DFT results

Mo6HfP4 (P-6m2, #187), 6 GPa; HSEsol; near-Fermi-level density of states (DOS, window half-width ≈ 0.4 eV) 0.453 states/eV per atom
PbZn4S5 (I-4m2); AM05; electron band mass 0.79 m₀
CoTi2 (I4/mmm, #139), +1.2% [110] uniaxial strain; DFT (PBEsol); mean transverse normal strain -0.383 %
HgCd5SSe5 (R3, #146); DFT (r2SCAN); direction-averaged hole mass mh (harmonic mean) 0.233 m₀
PdPtCoFe (Pmmm, #47); PET-OMat-S (machine-learned potential); V/N 13.6 A^3/atom
Cu2GeTe3 (Imm2, #44); DFT (r2SCAN); cell parameter a 4.289 Å; lattice parameter b 12.65 Å; lattice constant c 5.932 Å; density ρ 6.011 g/cc; average nearest-neighbor distance 2.567 Å; vs measured: a = 4.212 Å (X-ray powder diffraction, on the paper's own axes); Cu2GeTe3 (phase not stated): density 5.92 g/cm³
Ca5MgTe5S (Cm), -1.5% biaxial strain in the (100) plane; HSE12; computed direct gap Eg,dir 3.165 eV
C6H12N2S4 (P-1, #2); rMGGAC; energy at which optical absorption first reaches 10 per micrometre 1.684 eV; R(589 nm) 16.99 %; index of refraction at 589 nm 2.136; extinction coefficient k at 589 nm 0.677; index of refraction at 193 nm 1.951; extinction coefficient k at 193 nm 0.562